According to LDA, HgZnPI (Pmm2) has a directionally averaged hole effective mass (harmonic mean) of 0.341 mₑ.
At the PBEsol level, Ag4Sc (I4/m) shows a unit cell dimension a of 6.524 angstrom, a length of lattice vector c of 4.035 angstrom, a theoretical density of 9.212 g/cc, a mean nearest-neighbour distance of 2.881 angstrom, a minimum distance from Sc to its nearest neighbors of 2.888 angstrom and a longest Sc bond length in the first coordination shell of 2.919 angstrom. In the lab, it shows a = 6.574, c = 4.069 Å (diffraction).
According to PBE, ordered Zr0.25Ti0.75O2 (P3m1) has an E_f of -3.09 eV per atom.
According to SevenNet-l3i5 (machine-learned potential), tetragonal perovskite SnSrO3 (-1.5% biaxial strain in the (100) plane) has an elastic strain energy of 5.434 meV per atom and a mean in-plane stress σ∥ (positive = tensile) of -4.320 GPa.
According to GLLB-SC, 3R-MoSSe (R3m) (+1% biaxial strain in the (0001) plane) has a directionally averaged hole effective mass (harmonic mean) of 0.753 mₑ.
According to optB86b-vdW, Al12PbSn (P4/mmm) (at 6 GPa) (remark: doubtful) has a density of states within about 0.4 eV of the Fermi energy of 0.569 states/eV per atom.
According to EAM (force field), Al2Cu3Ag3 (R-3m) (-1.2% biaxial strain in the (0001) plane) has an elastic strain energy of 2.120 meV per atom and a mean in-plane stress σ∥ (positive = tensile) of -1.877 GPa.
According to PBE, ordered Hf0.5Zr0.5O2 (P-4m2) (+1.5% biaxial strain in the (001) plane) has an elastic strain energy of 8.660 meV per atom and a mean in-plane stress σ∥ (positive = tensile) of 8.007 GPa.